crystal & symmetry & system & functional & remark & result & experiment \\
\hline
hexagonal Zr$_{2}$Fe$_{3}$Ni & P6$_{3}$/mmc & neutral Fe vacancy defect, 36-atom supercell & r2SCAN & doubtful & density of states within about 0.4 eV of the Fermi energy 0.890 states/eV per atom; spin polarisation of the electronic states near the Fermi level -2.45 %; total spin moment m$_{s}$ of the cell 10.35 Bohr magnetons; maximum local spin moment 2.609 Bohr magnetons & - \\
monoclinic TlAuSe & C2/m & Cl dopant on a Se site, site fraction 1/12 & r2SCAN & - & cell parameter a 10.71 Å; b-axis lattice constant 6.682 Å; c 5.590 Å; average distance from the dopant site to its 2 nearest neighbors 2.412 Å; relative change in volume per atom -0.766 % & - \\
Nb2RhAu2 & Immm & (110) surface, 9.3 Å film & MS-PBEl & - & work function Φ 4.7 eV & - \\
σ-Ni$_{2}$P$_{2}$O$_{7}$ & - & - & r2SCAN & not the ground state & V/N 10 Å^3/atom & volume = 10.71 Å³/atom (diffraction) \\
Mg3Zn4S2Se5 & R3m & As substituting for S (next to 4 Zn), 1 in 6 & GAM & - & total spin moment m$_{s}$ of the cell 1 Bohr magnetons; maximum local spin moment 0.258 Bohr magnetons & - \\
hexagonal AuCu$_{2}$Sn$_{3}$ & P6$_{3}$/mmc & In dopant on a Sn site (next to 3 Au and 3 Cu), site fraction 1/18 & PBEsol & - & density of states within about 0.4 eV of the Fermi energy 0.327 states/eV per atom & - \\
tetragonal Ca$_{2}$TaPt$_{3}$Ge$_{4}$ & P$\bar{4}$m2 & neutral Pt vacancy defect (5-fold site), 30-atom cell, chemical potentials of the pure elements & HSE06 & doubtful: it includes the strain energy of another functional's geometry & E$_{form}$ 2.0 eV & - \\
tetragonal CeOsSi$_{3}$ & I4mm & neutral Si vacancy defect (5-fold site), 25-atom cell, chemical potentials of the pure elements & r2SCAN & - & E$_{form}$ 2.5 eV & - \\